PBE+D3(BJ) predicts that Sb2SSeI2 (No. 11) has a lattice parameter a of 8.537 angstrom, a unit-cell parameter b of 4.086 angstrom and a c lattice constant of 10.27 angstrom.
PBEsol gives HfZrNi2Al2 (No. 189) a lattice parameter a of 6.823 angstrom and a c lattice constant of 6.876 angstrom.
r²SCAN gives B substituting for C in Zr2CS MAX phase (P63/mmc) (1 in 8) a lattice parameter a of 3.436 angstrom, a c lattice constant of 12.22 angstrom, an avg. dopant–NN distance (6 neighbors) of 2.363 angstrom and a lattice volume change on a per-atom basis of 0.735 %.
r²SCAN+D3(BJ) gives As substituting for Se in Sn2S3Se (P3m1) (1 in 4) a lattice parameter a of 3.679 angstrom, a c lattice constant of 12.18 angstrom, an avg. dopant–NN distance (3 neighbors) of 2.708 angstrom and a lattice volume change on a per-atom basis of -0.101 %.
r²SCAN gives a Pb-for-Sn substitution (Pb(Sn)) in rock-salt tin telluride (No. 225) (1 in 16) a lattice parameter a of 6.381 angstrom, an avg. dopant–NN distance (6 neighbors) of 3.228 angstrom and a lattice volume change on a per-atom basis of 0.513 %.
PBEsol gives a (110) film of CaLaCd2 (about 11 Å thick) a lattice parameter a of 5.399 angstrom, a unit-cell parameter b of 7.635 angstrom, an average nearest-neighbor distance ⟨d_NN⟩ of 3.216 angstrom and a thickness d from the bottommost to the topmost atom of 8.276 angstrom.
PBEsol predicts that L12 LaTl3 has a lattice parameter a of 4.790 angstrom. In the lab, it shows a = 4.803 Å (L1_2).
PBE gives a Sb-for-Ta substitution (Sb(Ta)) in TaNbN2 (No. 25) (under -1% of biaxial strain in the (010) plane ({11-20} on the underlying hexagonal axes), 25% Sb) a lattice parameter a of 2.862 angstrom, a unit-cell parameter b of 3.018 angstrom, a c lattice constant of 5.069 angstrom, an avg. dopant–NN distance (6 neighbors) of 2.353 angstrom and a lattice volume change on a per-atom basis of 1.475 %.
rev-vdW-DF2 gives AuTlI4 (No. 14) a lattice parameter a of 8.251 angstrom, a unit-cell parameter b of 4.853 angstrom, a c lattice constant of 13.85 angstrom, a crystal density of 6.316 g/cc, an average nearest-neighbor distance ⟨d_NN⟩ of 2.803 angstrom and a conventional-cell β of 120.5 degrees.
r²SCAN gives Mg2SnS3 (Immm) a lattice parameter a of 3.794 angstrom, a unit-cell parameter b of 5.535 angstrom and a c lattice constant of 11.57 angstrom.
PBEsol predicts that Zn substituting for Fe (next to 8 Fe) in Fe7Co (Im-3m) (3.57% Zn) has a lattice parameter a of 5.607 angstrom, an avg. dopant–NN distance (8 neighbors) of 2.458 angstrom and a lattice volume change on a per-atom basis of 0.531 %.
PBE gives Sr2H3I (P-3m1) a lattice parameter a of 4.243 angstrom, a c lattice constant of 7.703 angstrom, a crystal density of 4.219 g/cc, an average nearest-neighbor distance ⟨d_NN⟩ of 2.672 angstrom and a min. internuclear distance of 2.465 angstrom. As measured, Sr2H3I (P-3m1) has a = 4.26, c = 7.749 Å.